Calculations on SiGe [R-3m] (+3% biaxial strain in the (10-10) plane) with LDA (remark: without LO-TO splitting) yield a highest-frequency Γ mode without LO–TO splitting of 470 1/cm. As measured, Si0.5Ge0.5 (diamond-type random alloy, Fd-3m) has a highest zone-centre phonon of 490 cm⁻¹ (film, 300 K, Raman scattering).
With PBEsol, we obtain for CuPt-ordered InGaAs2 [R3m] (+3% biaxial strain in the (0001) plane) (remark: without LO-TO splitting) a highest-frequency Γ mode without LO–TO splitting of 241 1/cm.
Calculations on α-quartz silica [P3_221] (+1% biaxial strain in the (0001) plane) with PBEsol+D3(BJ)-ATM (remark: without LO-TO splitting) yield a highest-frequency Γ mode without LO–TO splitting of 1130 1/cm. Measurements on unstrained SiO2 (P3221) find a highest zone-centre phonon of 1157 cm⁻¹ (1.5 K, infrared reflectivity fit).
Calculations on NaAgClBr [R3m] with PBE (remark: doubtful; without LO-TO splitting) yield a highest-frequency Γ mode without LO–TO splitting of 164 1/cm.
With PBEsol, we obtain for In4Sb3P [P-43m] (remark: without LO-TO splitting) a highest-frequency Γ mode without LO–TO splitting of 274 1/cm.
Calculations on K2Li2GeSe4 [Fddd] with SevenNet-l3i5+D3(BJ) (machine-learned potential) (remark: without LO-TO splitting) yield a highest-frequency Γ mode without LO–TO splitting of 416 1/cm.
With LDA, we obtain for AlGaP2 [P-4m2] (on the lattice of AlGaAs2) (remark: without LO-TO splitting) a highest-frequency Γ mode without LO–TO splitting of 384 1/cm.
With r2SCAN, we obtain for GaAl5N3P3 [P3m1] (remark: without LO-TO splitting) a highest-frequency Γ mode without LO–TO splitting of 769 1/cm.
With r2SCAN, we obtain for TaW [Cmmm] (-4.5% uniaxial strain along [010], other dimensions held) (remark: without LO-TO splitting) a highest-frequency Γ mode without LO–TO splitting of 213 1/cm.
Calculations on a two-dimensional crystal of NbSe2 (niobium diselenide) with LDA (remark: without LO-TO splitting) yield a highest-frequency Γ mode without LO–TO splitting of 296 1/cm.
With PET-OMAD-S+D3(BJ) (machine-learned potential), we obtain for Cu2InAlO4 [P-3m1] (-2% biaxial strain in the (10-10) plane) (remark: without LO-TO splitting) a highest-frequency Γ mode without LO–TO splitting of 806 1/cm.
Calculations on Se (selenium) [P3_121] (+3% biaxial strain in the (0001) plane, other dimensions held) with PET-OMat-S+D3(BJ) (machine-learned potential) (remark: without LO-TO splitting) yield a highest-frequency Γ mode without LO–TO splitting of 210 1/cm. When unstrained Se (P3221) is measured, the highest zone-centre phonon is 237 cm⁻¹ (Raman-active A1 mode).